Computed values

[PET-OMAD-S+D3(BJ) (machine-learned potential)] ordered InSe0.875S0.125 (space group Pm, monoclinic) (remark: without LO-TO splitting): maximum zone-center phonon frequency (no LO-TO splitting) = 280 cm⁻¹
[LDA] ordered Ge0.75Si0.25 (space group P-6m2, hexagonal) (remark: without LO-TO splitting): maximum zone-center phonon frequency (no LO-TO splitting) = 402 cm⁻¹
[PBE] rutile SnO2 (space group P42/mnm), -1.2% biaxial strain in the (110) plane (remark: without LO-TO splitting): maximum zone-center phonon frequency (no LO-TO splitting) = 704 cm⁻¹; vs observed: unstrained SnO2 (rutile, P42/mnm): highest zone-centre phonon = 776 cm⁻¹ (B2g Raman)
[PBEsol] CuTe (copper(II) telluride), 2D slab, in-plane strain: +1.5%, biaxial (remark: without LO-TO splitting): maximum zone-center phonon frequency (no LO-TO splitting) = 207 cm⁻¹
[PBE] CdS (cadmium sulphide) (space group P6_3mc, hexagonal) (remark: without LO-TO splitting): maximum zone-center phonon frequency (no LO-TO splitting) = 281 cm⁻¹; vs observed: CdS (F-43m): highest zone-centre phonon = 246 cm⁻¹ (film, 4.1 nm, 100 K, in situ resonant Raman)
[PBE+D3(BJ)] ReSSe (space group P-6m2) (remark: without LO-TO splitting): maximum zone-center phonon frequency (no LO-TO splitting) = 343 cm⁻¹
[PBEsol] ordered Cd0.2Mg0.8O (space group I-4m2, tetragonal), (001) biaxial strain, ε = -1.6% (remark: without LO-TO splitting): maximum zone-center phonon frequency (no LO-TO splitting) = 655 cm⁻¹
[r²SCAN+D3(BJ)] ordered In0.25Ga0.75Te (space group P3m1, trigonal) (remark: without LO-TO splitting): maximum zone-center phonon frequency (no LO-TO splitting) = 284 cm⁻¹
[PBE] CaZrO3 (calcium zirconium oxide) (space group P3m1, trigonal) (remark: without LO-TO splitting): maximum zone-center phonon frequency (no LO-TO splitting) = 604 cm⁻¹
[GFN1-xTB (tight binding)] ordered AlP0.25As0.5Sb0.25 (space group R3m, rhombohedral), +1% strain along the [0001] axis, no transverse cell relaxation (remark: without LO-TO splitting): maximum zone-center phonon frequency (no LO-TO splitting) = 403 cm⁻¹
[SevenNet-l3i5 (machine-learned potential)] Ge2 O8 Pb1 Si1 (space group P3, trigonal) (remark: without LO-TO splitting): maximum zone-center phonon frequency (no LO-TO splitting) = 1060 cm⁻¹
[MACE-MPA-0 (machine-learned potential)] ordered Na0.5K1.5S (space group Fd-3m, cubic) (remark: without LO-TO splitting): maximum zone-center phonon frequency (no LO-TO splitting) = 204 cm⁻¹
[SevenNet-l3i5 (machine-learned potential)] Fe3 O6 Te1 (space group R3, rhombohedral) (remark: without LO-TO splitting): maximum zone-center phonon frequency (no LO-TO splitting) = 472 cm⁻¹
[RPBE] Al1 Rh2 Ti1 (space group P4/mmm, tetragonal) (remark: without LO-TO splitting): maximum zone-center phonon frequency (no LO-TO splitting) = 293 cm⁻¹
[SevenNet-l3i5 (machine-learned potential)] C1 N2 Ta2 V1 (space group P3m1, trigonal) (remark: without LO-TO splitting): maximum zone-center phonon frequency (no LO-TO splitting) = 782 cm⁻¹
[r2SCAN] K4PCl (space group R-3m) (remark: without LO-TO splitting): maximum zone-center phonon frequency (no LO-TO splitting) = 225 cm⁻¹